Calculated properties

At the EAM (force field) level, Al₃Cu₂Ni₃ (space group P1̄) (remark: without LO-TO splitting) shows a highest phonon wavenumber at q = 0 (without LO–TO splitting) of 317 1/cm.
At the PBEsol level, a (001) film of Pt6Cu5Sb (about 12 Å thick (on the ordered crystal's own axes), with Ni for the outermost Cu) shows a magnetization M of 0.05 μB per atom.
According to r²SCAN, a neutral Ca vacancy in Pd₅LaCaAs₂ (space group P4/mmm) (36-atom cell, μ_i = μ_i(pure element)) has an E_form of 3.50 eV.
When SrSO4 (Pnma) is measured, the volume is 12.83 Å³/atom (diffraction). According to HSE06, barite-type strontium sulfate has an average volume per atom of 13.0 Å^3/atom.
According to HISS, the (100) surface of Pt4Cu3 (space group I4/mmm) (6.8 Å film) has a mean density of states in a window of roughly ±0.2 eV centred on E_F of 0.357 states/eV per atom.
At the HSE06+D3(BJ) level, an ultrathin sheet of Pt₂TiHfSe₈ (space group C2) (1-layer) (remark: doubtful: the result may have an error that comes from the set-up or the analysis) shows a CBM depth below vacuum of 4.49 eV.
At the PBEsol level, a (112̄0)-oriented surface of Ba₂SeTe (space group R3̄m) (9.5 Å thick) shows a CBM depth below vacuum of 2.36 eV.
At the r²SCAN level, the (110) surface of CoPtCu (space group P4mm) (5.7 Å film) shows a magnetization M of 0.76 μB per atom.
According to HSE06, a (101̄0)-oriented surface of AlTaZrC (space group P6₃mc) (8.2 Å thick) (remark: doubtful: it includes the strain energy of another functional's geometry) has a surface formation energy of 2.78 J/m².
According to PBEsol, Mo₅NbTi (space group Fmm2) has a θ_D^el of 420.0 K.
At the r2SCAN+SOC level, a (101)-oriented surface of Zn₄Pt₅Mg (space group P4/mmm) (8.5 Å thick) (remark: doubtful: it includes the strain energy of another functional's geometry) shows a surface formation energy of 1.84 J/m².
At the vdW-DF2 level, a neutral Hf vacancy (14-fold site) in VHf₆Sb₂ (space group P31m) (27-atom host supercell) shows a mean density of states in a window of roughly ±0.4 eV centred on E_F of 0.810 states/eV per atom.
At the vdW-DF2 level, a (101̄0)-oriented surface of GaMg₂ (space group P6̄2m) (14.0 Å thick) shows an E_vac − E_F of 3.75 eV.
At the PET-OMat-S (machine-learned potential) level, Y₃La₃P₂As₄ (space group C2) shows an average volume per atom of 26.5 Å^3/atom.
At the BEEF-vdW level, an ultrathin sheet of Sn₂ZrS₄Se₂ (space group C2/m) (1-layer) shows a CBM depth below vacuum of 5.77 eV.
At the r2SCAN+rVV10 level, Co₂CuGe₂ (space group P2/c) shows a mean density of states in a window of roughly ±0.4 eV centred on E_F of 0.457 states/eV per atom, a spin polarisation in the vicinity of the Fermi level of -4.17 % and a largest local spin magnetic moment μ_spin of 0.764 μB.
At the r²SCAN level, a (110)-oriented surface of NiFr₂Cl₆ (space group Fm3̄m) (14.5 Å thick) shows an ionization potential (IP) of 6.93 eV.
According to r2SCAN+SOC, Ta substituting for W (12-fold site) in TiW (space group R3) (1 in 16) (remark: doubtful: it includes the strain energy of another functional's geometry) has an energy of substitution of 0.05 eV.
According to HSE06, a (112̄0)-oriented surface of HgNa₂K₂As₂ (space group R3̄m) (5.3 Å thick) has a surface formation energy of 0.22 J/m².
At the r²SCAN level, the (110) surface of Lu2Zr2O7 (space group C2/m) (5.4 Å film) shows a CBM depth below vacuum of 2.95 eV.
According to r²SCAN, a substitutional La impurity at the Ta site in hexagonal tantalum disilicide (site fraction 1/18) has an energy of substitution of 4.09 eV.
According to PBEsol, a (010)-oriented surface of Sn₃Pt₂MgSr₂ (space group Cm) (6.6 Å thick) has an E_vac − E_F of 3.61 eV.
According to sX-LDA, the (11-20) surface of RbGeSbBr6 (space group P312) (3.6 Å film) has a theoretical minimum direct band gap of 2.688 eV.
According to PET-OMAD-S (machine-learned potential), a (101̄0)-oriented surface of Sn₃CdSe₄ (space group R3̄m) (6.0 Å thick) has a surface formation energy of 0.37 J/m².